Crystal; Symmetry; System; Method; Remark; Effective mass of electrons [m_0]; experiment
InB2N2P; P3m1; -; LAK; -; 0.23; -
cubic Li2S; -; -; GLLB-SC; -; 0.42; -
hexagonal Na3Sb; P63/mmc; -; WC; -; 0.07; -
MgCN2; R-3m; (0001) in-plane biaxial strain of -1.2%; DFT (PBE); -; 0.92; -
TiSiC2; P3m1; -; DFT-LDA; doubtful; 0.28; -
wurtzite AlN; P63mc; +1% biaxial strain in the (0001) plane; PBEsol+D3; -; 0.30; -
ScAlN2; P-4m2; (100) in-plane biaxial strain of +1.5%; DFT (PBE); -; 0.63; -
rutile SnO2; -; biaxially strained by +3% in the (001) plane, cell otherwise fixed; DFT (PBE); -; 0.16; unstrained SnO2 (P42/mnm): electron mass 0.3 m_e (density-of-states)
MgCdZnTe3; P3m1; -; TASK; -; 0.17; -
rock-salt SrS; Fm-3m; +2.4% uniaxial deformation along [111], cell otherwise fixed; optB88-vdW; -; 0.46; -
GaBNP; P3m1; +3% biaxial strain in the (0001) plane, other dimensions held; r2SCAN meta-GGA; -; 0.23; -
zinc-blende GaAs; -; (111) in-plane biaxial strain of -1.5%; r²SCAN+rVV10; -; 0.06; unstrained GaAs (zinc blende, F-43m): electron mass 0.067 m_e (literature value)
ZnTe; F-43m; (001) in-plane biaxial strain of +0.5%; DFT (PBEsol); -; 0.08; unstrained ZnTe (F-43m): electron mass 0.116 m_e (magneto-optical)
rock-salt LiCl; Fm-3m; (001) in-plane biaxial strain of +2.4%; r2SCAN meta-GGA; -; 0.46; -
Ga2AlN3; Imm2; -; r²SCAN+D4; -; 0.23; -
rock-salt BaO; -; -; DFT (PBE); -; 0.51; BaO (phase not stated): electron mass 0.86 m_e (500 to 700 K, polaron, Hall mobility)
GaAlP2; P-4m2; +2.4% biaxial strain in the (110) plane; DFT (PBEsol); -; 0.34; -
B1 LiF; -; +1.5% uniaxial deformation along [001], cell otherwise fixed; WC; -; 0.88; -
K4CdSb2; R-3m; -; r2SCAN meta-GGA; -; 0.25; -
CsLi3F4; Pm-3m; -; DFT (PBEsol); -; 0.62; -
α-GeTe; -; biaxially strained by +2% in the (0001) plane, cell otherwise fixed; revPBE; -; 0.28; -
Zn2STe; P3m1; -; DFT (PBEsol); doubtful: the gap is so narrow that the bands may be inverted; 0.11; -
wurtzite CdTe; -; -; DFT (PBEsol); -; 0.06; CdTe (cubic, F-43m): electron mass 0.096 m_e
RbICl2; R-3m; -; DFT (PBEsol); -; 0.87; -
rock-salt BaTe; -; (001) in-plane biaxial strain of +2%; WC; doubtful; 0.36; -
6H-SiC; -; +3% uniaxial deformation along [0001], cell otherwise fixed; GFN1-xTB (tight binding); -; 0.63; unstrained SiC (6H, P63mc): electron mass 0.69 m_e
wurtzite BeO; -; -; TASK; -; 0.57; -
Sr2ZnN2; I4/mmm; (001) in-plane biaxial strain of +0.75%; RPBE; -; 0.35; -
Al2AsSb; P-4m2; (001) in-plane biaxial strain of +1.5%; PBE+D3(BJ); -; 0.13; -
Cd2SSe; P-4m2; -; rev-vdW-DF2; -; 0.07; -
RbLiSe; P4/nmm; lattice parameters set to RbLiS values; DFT-LDA; -; 0.52; -
CaCSe3; R-3c; -; DFT (PBEsol); -; 0.77; -